First-principles data

DFT-PBE gives a sheet of AuSb (on the lattice of InSb) a density of states within about 0.2 eV of the Fermi level of 0.814 states/eV per atom. DFT (r2SCAN) gives rhombohedral CdCoC2O6 (space group #148) a largest spin moment on one atom of 2.720 μB. DFT-PBE gives tetragonal LiCaMg2 (space group #123) (+2.4% biaxial strain in the (001) plane) (remark: without LO-TO splitting) a top optical phonon of 285 cm-1. PET-MAD-S 1.6 (machine-learned potential) predicts that tetragonal Y2Sc2BN5 (space group #139) has a volume of 12.4 Å³/atom. DFT-PBE gives trigonal CaMn3Te4 (space group #164) (remark: not the ground state) a density of 5.843 g/cm³, a mean distance to the nearest neighbour of 2.907 Å, a lattice constant a of 4.238 Å, a lattice constant c of 13.07 Å and a mean distance from the Ca site to its 8 nearest neighbours of 3.266 Å. DFT-PBEsol predicts that monoclinic titanium aluminide (TiAl) (space group #10) has a shortest distance from Ti to its first shell of neighbours of 2.733 Å and a longest distance from Ti to its first shell of neighbours of 3.276 Å. PET-OMAD-S (machine-learned potential) predicts that CdZn2Se3 (space group P3m1) has a volume of 24.2 Å³/atom. PET-OMat-S (machine-learned potential) predicts that orthorhombic HfTaN2 (space group #38) (+3% uniaxial strain along [001], other dimensions held) has an energy relative to the unstrained cell of 15.81 meV/atom and a uniaxial stress, positive in tension of 14.72 GPa. DFT (LDA) gives tetragonal CuInGeS4 (space group #82) (+2.4% biaxial strain in the (001) plane) a hole mass (harmonic mean over directions) of 0.420 m_e, an energy relative to the unstrained cell of 3.243 meV/atom and a mean in-plane stress, positive in tension of 1.019 GPa. Measurements on unstrained GaN (F-43m) find a highest zone-centre phonon of 552 cm⁻¹. DFT-PBEsol gives zinc-blende GaN (space group F-43m) (+2.4% biaxial strain in the (001) plane) (remark: without LO-TO splitting) a top optical phonon of 520 cm-1. DFT-PBE gives In3GaAs4 (space group Amm2) (at 8 GPa) a longest distance from In to its first shell of neighbours of 2.589 Å and a change in volume of -11.30 %. When Sr3PbO (Pm-3m) is measured, a = 5.15 Å (antiperovskite). DFT (r2SCAN) gives inverse perovskite Sr3PbO a lattice constant a of 5.173 Å, a density of 5.830 g/cm³ and a mean distance to the nearest neighbour of 2.801 Å. HSE06@PBE gives tetragonal niobium pentafluoride (NbF5) (space group #87) (on the lattice of BiF5) a calculated band gap of 7.10 eV. PET-OMAD-S (machine-learned potential) predicts that SnSi3C2Ge2 (space group Cm) (+1% biaxial strain in the (010) plane) has an energy relative to the unstrained cell of 1.900 meV/atom and a mean in-plane stress, positive in tension of 1.843 GPa. DFT-PBE gives VFe2Sn (space group I4/mmm) (+0.5% biaxial strain in the (100) plane) a lattice constant c of 5.888 Å, a density of 8.504 g/cm³, a mean distance to the nearest neighbour of 2.604 Å, a shortest distance from V to its first shell of neighbours of 2.603 Å, a longest distance from V to its first shell of neighbours of 3.055 Å and a strain normal to the (100) plane of -0.387 %. vdW-DF2 gives CaHfNi10 (space group P6/mmm) a net moment of 0.12 μB/atom. HSE06@PBE predicts that a two-dimensional crystal of SnBiSbTe4 (remark: doubtful) has an ionization energy of 4.96 eV. HSE06@PBE predicts that orthorhombic GeSi5 (space group #44) (at 6 GPa) has a calculated band gap of 1.01 eV. PBE+D3(BJ) gives Al3As2Sb (space group I-4m2) (-0.75% uniaxial strain along [001]) a hole mass (harmonic mean over directions) of 0.215 m_e. hybrid DFT (HSE06) predicts that ScAlN2 (space group P3m1) has a calculated smallest direct gap of 4.517 eV. DFT-PBE gives Cd4ZnTe5 (space group Imm2) a mean electron mass of 0.06 m_e. PET-OMAD-S (machine-learned potential) gives tetragonal CsBrF (space group #139) (-0.75% biaxial strain in the (001) plane) a volume of 29.4 Å³/atom. DFT (r2SCAN) gives trigonal InGa3Al2N6 (space group #156) a calculated band gap of 1.26 eV. PET-OMat-S (machine-learned potential) predicts that rhombohedral GaB3N2As2 (space group #160) has a lowest optical phonon at the zone centre (negative if imaginary) of 104.1 cm⁻¹. PET-OMat-S (machine-learned potential) gives MgHfAgTl (space group F-43m) a shear modulus (Hill average) of 20.96 GPa, a Young's modulus (Hill average) of 57.51 GPa, an elastic constant C11 of 88.06 GPa, an elastic constant C12 of 68.11 GPa, an elastic constant C44 of 34.28 GPa and a Poisson's ratio (Hill average) of 0.372. DFT-PBE gives rhombohedral ordered Ge0.5Si0.5C (space group #160) a calculated band gap of 0.36 eV. DFT-PBEsol gives 1T-TaS2 (space group P-3m1) (+1% uniaxial strain along [1-100]) a density of states within about 0.2 eV of the Fermi level of 0.482 states/eV per atom and a mean Fermi velocity of 5.458 10⁵ m/s. MACE-MPA-0 (machine-learned potential) predicts that tetragonal Sr3GaNbO7 (space group #107) (-1% biaxial strain in the (001) plane) has an energy relative to the unstrained cell of 1.672 meV/atom and a mean in-plane stress, positive in tension of -1.905 GPa. In the lab, GaP (F-43m) shows a band gap of 2.25 eV (zincblende, indirect). GW (G₀W₀@PBE) gives gallium phosphide (GaP) a calculated band gap of 2.09 eV. MACE-MPA-0 (machine-learned potential) predicts that monoclinic In2GaP3 (space group #8) has a volume of 24.7 Å³/atom. In experiments on LaPd2Al3 (P6/mmm), the volume is 18.51 Å³/atom (diffraction). MACE-MPA-0 (machine-learned potential) predicts that hexagonal LaPd2Al3 (space group #191) has a volume of 19.0 Å³/atom. SevenNet-0 (machine-learned potential) gives rhombohedral Al4HfZrC5 (space group #160) (remark: without LO-TO splitting) a top optical phonon of 781 cm-1.